{"formula": "tantalum diboride", "sg": "P6/mmm", "case": "at the lattice parameters of CrB2", "xc": "DFT-PBEsol", "θD from the mean sound velocity [K]": 877.7}
{"formula": "CsPo", "sg": "Pbam", "case": "under biaxial strain of +3% in the (001) plane, other dimensions fixed", "xc": "DFT-r2SCAN", "calculated smallest direct gap [eV]": 0.942}
{"formula": "PdNi2", "sg": "P-3m1", "case": "biaxial ε∥ = +0.75%, (0001) plane", "xc": "rSCAN", "calculated band gap Eg [eV]": 0.00}
{"formula": "Sc2ZnAl", "sg": "P4/mmm", "xc": "HSE12", "minimum optical phonon frequency ω_min at the Γ point (imaginary modes negative) [cm^-1]": 155.8}
{"formula": "Zn7S5Se2", "sg": "C2/m", "xc": "optB88-vdW", "remark": "doubtful: it includes the strain energy of another functional's geometry", "E_f [eV atom⁻¹]": -0.58}
{"formula": "Cu5Hg2Al", "sg": "I4/mmm", "xc": "DFT-PBEsol", "E_f [eV atom⁻¹]": -0.01}
{"formula": "Hf2WSe3Te3", "sg": "P3m1", "xc": "r2SCAN+rVV10", "volume per atom [Å³/atom]": 26.2}
{"formula": "HfS3", "sg": "Cmcm", "case": "+1% biaxial strain in the (010) plane", "xc": "r2SCAN+D3(BJ)", "strain energy per atom [meV atom⁻¹]": 1.874, "average in-plane stress (tensile positive) [GPa]": 1.540}
{"formula": "Ti6CrAl5", "sg": "P2/m", "xc": "WC", "remark": "doubtful: it includes the strain energy of another functional's geometry", "E_f [eV atom⁻¹]": -0.33}
{"formula": "GdTaS4", "sg": "C2/c", "xc": "DFT-HSE06", "calculated band gap Eg [eV]": 0.96}
{"formula": "Ba2BiTaO6", "sg": "C2/m", "case": "-3% biaxial strain in the (010) plane", "xc": "DFT-HSE06", "largest Ba–ligand distance in the first coordination shell [angstrom]": 2.782, "εzz (z normal to the (010) plane) [%]": 2.592}
{"formula": "Sn5Se4Te", "sg": "I4/mmm", "xc": "DFT-r2SCAN", "E_f [eV atom⁻¹]": -0.36}
{"formula": "MgZnHg2SeTe3", "sg": "Amm2", "xc": "DFT-PBEsol", "configurational energy (Pmm2 ordering taken as zero) [meV atom⁻¹]": 1.731}
{"formula": "Rb2SrSn2Te4", "sg": "C2/m", "xc": "LAK", "CBM effective mass [mₑ]": 0.26}
{"formula": "B2PAs", "sg": "R3m", "case": "biaxial ε∥ = -2.4%, (10-10) plane", "xc": "r2SCAN-L", "CBM effective mass [mₑ]": 0.32}
{"formula": "Ni3In", "sg": "Pm-3m", "case": "+5.4% shear strain between [110] and [001]", "xc": "DFT-HSE06", "DOS near EF (about ±0.2 eV) [states/eV per atom]": 0.317, "spin polarization near the Fermi level [%]": -7.37, "largest local magnetic moment (spin contribution) [μ_B]": 0.587, "strain energy per atom [meV atom⁻¹]": 11.90, "τ [GPa]": 5.134}
{"formula": "CaMgPd2Si2", "sg": "P-3m1", "xc": "mBEEF", "remark": "doubtful: it includes the strain energy of another functional's geometry", "E_f [eV atom⁻¹]": -0.70}
{"formula": "HfFeGe", "sg": "P63/mmc", "xc": "DFT-PBEsol", "E_f [eV atom⁻¹]": -0.48}
{"formula": "C12H11Cl3CoN6", "sg": "P-1", "case": "at 1 GPa", "xc": "rVV10", "remark": "without LO-TO splitting", "ω_max(Γ) [cm^-1]": 3246}
{"formula": "tetragonal strontium tungstate", "case": "under uniaxial strain of +3% in the [110] direction, other dimensions fixed", "xc": "DFT-PBEsol", "remark": "doubtful", "harmonic mean of the directional hole effective masses [mₑ]": 2.432}
{"formula": "tin(IV) fluoride", "sg": "C2/c", "case": "external pressure of 3 GPa", "xc": "HSE06+D3", "minimum optical phonon frequency ω_min at the Γ point (imaginary modes negative) [cm^-1]": 124.0}
{"formula": "NbMoTi2O8", "sg": "C222", "case": "biaxial ε∥ = -4.5%, (001) plane", "xc": "DFT-PBEsol", "remark": "doubtful", "strain energy per atom [meV atom⁻¹]": 22.25, "average in-plane stress (tensile positive) [GPa]": -6.265}
{"formula": "sodium indate", "sg": "R-3m", "xc": "HSE06@PBE", "calculated smallest direct gap [eV]": 3.567, "expt.": "band gap 3.9 eV (rhombohedral delafossite, powder, diffuse reflectance spectroscopy)"}
{"formula": "WSn2S2Se4", "sg": "P3m1", "case": "at 3 GPa", "xc": "r2SCAN+rVV10", "lattice parameter a [angstrom]": 3.598, "cell length c [angstrom]": 17.47, "mass density [g/cm3]": 6.790, "⟨dNN⟩ [angstrom]": 2.580, "average nearest-neighbor distance at the 6-coordinate W site [angstrom]": 2.574}
{"formula": "TiVN2", "sg": "C2/m", "case": "+0.75% [001] uniaxial strain", "xc": "DFT-r2SCAN", "largest Ti–ligand distance in the first coordination shell [angstrom]": 2.154, "⟨ε⊥⟩ [%]": -0.180}
{"formula": "CaRh3Sn2", "sg": "P6/mmm", "case": "at the lattice parameters of CaRh3Ge2", "xc": "DFT-r2SCAN", "remark": "doubtful", "DOS near EF (about ±0.2 eV) [states/eV per atom]": 0.241}
{"formula": "MgZn3Po4", "sg": "P-43m", "xc": "DFT-r2SCAN", "harmonic mean of the directional hole effective masses [mₑ]": 0.087}
{"formula": "Pd6Si", "sg": "P4/mmm", "case": "external pressure of 6 GPa", "xc": "DFT-HSE06", "calculated band gap Eg [eV]": 0.00}
{"formula": "WCrNi6", "sg": "Pmm2", "case": "+1% uniaxial strain along [010]", "xc": "DFT-PBEsol", "net spin moment [μB/atom]": 0.00}
{"formula": "fct PtFe", "xc": "DFT (LDA)", "remark": "not the ground state", "net spin moment [μB/atom]": 0.00, "expt.": "net moment 1.7 μB/atom"}
{"formula": "TaNb11", "sg": "Immm", "xc": "MACE-MPA-0 (machine-learned potential)", "minimum optical phonon frequency ω_min at the Γ point (imaginary modes negative) [cm^-1]": 80.88}
{"formula": "K2NaSnOF5", "sg": "I4mm", "xc": "DFT-r2SCAN", "harmonic mean of the directional hole effective masses [mₑ]": 2.887}